Simulation summary

| crystal | symmetry | system | measured | method | remark | result |
|---|---|---|---|---|---|---|
| LuScH2Br4 | P-6m2 | (1,1) superlattice | - | PET-OMAD-S+D3(BJ) (machine-learned potential) | - | shear modulus (Hill average) 22.66 GPa; Young's modulus (Hill average) 55.99 GPa; highest zone-centre vibration of the computed cell 1245 cm⁻¹; Poisson's ratio (Hill average) 0.235 |
| Co4ZrTiSi4 | P4/mmm | 1 + 1 superlattice | - | BLYP | - | density of states within about 0.4 eV of the Fermi level 0.617 states/eV per atom |
| PtSiGe | P4/mmm | 2 + 2 superlattice | - | r2SCAN meta-GGA | - | density 9.584 g/cm³; mean distance to the nearest neighbour 2.519 Å; lattice constant a 4.161 Å; lattice constant c 11.84 Å; mean distance from Si to its 4 nearest neighbours 2.476 Å; mean distance from Ge to its 4 nearest neighbours 2.636 Å |
| Ta<sub>4</sub>W<sub>2</sub>TiAl | P4/mmm | 2/2 superlattice | - | HSE06 hybrid DFT | - | formation energy -0.08 eV/atom |
| Ir2Co2SiGe | P4mm | 1 + 1 superlattice | - | v2-sregTM | doubtful: the cells may be in different spin or electronic states, so their differences needn't come from the stated change | reflectance at 589 nm 50.28 %; refractive index at 589 nm 3.447; extinction coefficient at 589 nm 2.820; refractive index at 193 nm 2.089; extinction coefficient at 193 nm 2.140 |
| wurtzite ZnS | P63mc | - | electron mass 0.28 m_e (experimental value quoted from Madelung's 1992 compilation) | r2SCAN+rVV10 | - | mean electron effective mass 0.20 m_e |
| Mg<sub>2</sub>CoCd<sub>3</sub> | R-3m | - | - | HSE03 | - | net magnetic moment 0.31 μB/atom |
| Ni3Sn | P63/mmc | - | formation enthalpy -24.6 kcal/mol, or -0.267 eV/atom (MgCd3 type, 298 K) | r2SCAN meta-GGA | - | formation energy -0.14 eV/atom |
| WZ InAs | - | - | InAs (F-43m): shear modulus 29.5 GPa (isotropic average of measured elastic constants), Young's modulus 76 GPa (polycrystal) | MACE-MPA-0+D3(BJ) (machine-learned potential) | - | shear modulus (Hill average) 22.02 GPa; Young's modulus (Hill average) 58.61 GPa; elastic constant C11 87.58 GPa; elastic constant C12 50.25 GPa; elastic constant C13 32.83 GPa; elastic constant C33 112.1 GPa |
| Pd<sub>2</sub>B | I4/mcm | - | - | rev-vdW-DF2 | - | density of states within about 0.4 eV of the Fermi level 0.391 states/eV per atom |
| CaCdP | C2/m | - | - | HSE06 hybrid DFT | - | onset of strong absorption (10 per μm) 2.340 eV; reflectance at 589 nm 34.38 %; refractive index at 589 nm 3.832; extinction coefficient at 589 nm 0.107; refractive index at 193 nm 1.046; extinction coefficient at 193 nm 1.857 |
| NbSeTe | - | 2D sheet, 2L, θ = 0°, Se-over-hollow registry | - | r2SCAN+D3(BJ) | - | lattice constant a 3.574 Å; mean distance to the nearest neighbour 2.665 Å; height between the outermost atoms 10.18 Å; spacing of the two layers' centres 6.705 Å |
| CaCoSi | P4/nmm | - | - | HSEsol | - | calculated band gap 0.00 eV |
| NbW3 | Immm | - | - | r2SCAN meta-GGA | - | volume 16.3 Å³/atom |
| CaCuAuSn<sub>2</sub> | P2/c | 2/2 superlattice | - | r2SCAN meta-GGA | - | formation energy -0.42 eV/atom |
| Cd<sub>2</sub>ZnHgS<sub>4</sub> | Pc | 2/2 superlattice | - | HSE06@PBE | - | calculated band gap 1.67 eV |
| ordered Zr<sub>0.5</sub>Ti<sub>0.5</sub>S | Pmmn | 2/2 superlattice | - | r2SCAN meta-GGA | - | density 5.162 g/cm³; mean distance to the nearest neighbour 2.541 Å; lattice constant a 3.344 Å; lattice constant b 6.742 Å; lattice constant c 11.60 Å; mean distance from Ti to its 6 nearest neighbours 2.527 Å |
| RhLiZnGa | Pm | 1/1 superlattice | - | DFT (PBEsol) | - | formation energy -0.44 eV/atom |
| MnCo3Al2Ga2 | P4mm | 2 + 2 superlattice | - | DFT-LDA | - | volume 11.4 Å³/atom |
| delafossite AgAlO<sub>2</sub> | R-3m | - | - | r2SCAN meta-GGA | - | mean electron effective mass 0.51 m_e |
| Eu<sub>2</sub>Zn<sub>2</sub>SiGe | P-6m2 | 1/1 superlattice | - | r2SCAN meta-GGA | - | formation energy -0.64 eV/atom |
| YCoFeGe<sub>2</sub> | I-4m2 | - | - | r2SCAN-L | doubtful: it includes the strain energy of another functional's geometry | formation energy -0.48 eV/atom |
| VCrB<sub>2</sub> | C2/m | 2/2 superlattice | - | DFT (PBEsol) | - | density of states within about 0.4 eV of the Fermi level 0.560 states/eV per atom |
| BaSr<sub>3</sub>In<sub>4</sub>As<sub>2</sub>P<sub>2</sub> | I4mm | 1/1 superlattice | - | PET-MAD-S 1.6 (machine-learned potential) | - | volume 31.0 Å³/atom |
| Mg<sub>2</sub>Rh<sub>2</sub>Ga<sub>3</sub> | C2/m | - | - | PET-OMat-S (machine-learned potential) | - | bulk modulus 83 GPa |
| CrFeIrPt | Pmm2 | 2 + 2 superlattice | - | DFT (PBEsol) | not the ground state; doubtful | volume 12.8 Å³/atom |
| GeSe<sub>2</sub> | I-42d | - | GeSe2 (amorphous): optical gap 2.1 eV (298 K) | CAM-B3LYP | - | calculated band gap 5.31 eV |
| ZnRuPt<sub>3</sub> | P2/c | 2/2 superlattice | - | SevenNet-0 (machine-learned potential) | - | shear modulus (Hill average) 39.04 GPa; Young's modulus (Hill average) 110.0 GPa; Poisson's ratio (Hill average) 0.409; longitudinal speed of sound in a polycrystal 3.917 km/s; transverse speed of sound in a polycrystal 1.539 km/s; elastic Debye temperature 209.9 K |
| InSb<sub>2</sub>Se | - | 2D sheet | - | r2SCAN+D3(BJ) | doubtful | work function 5.48 eV |
| La2Pd4Sb2AsP | P-4m2 | 1 + 1 superlattice | - | HSE06 hybrid DFT | - | volume 20.7 Å³/atom |
| Cu<sub>2</sub>CdGeSe<sub>2</sub>S<sub>2</sub> | Fmm2 | 1/1 superlattice | - | PET-OMAD-S (machine-learned potential) | - | formation energy -0.38 eV/atom |
| Rb<sub>2</sub>SrCaP<sub>2</sub> | P-4m2 | - | - | DFT (PBEsol) | - | mean electron effective mass 0.26 m_e |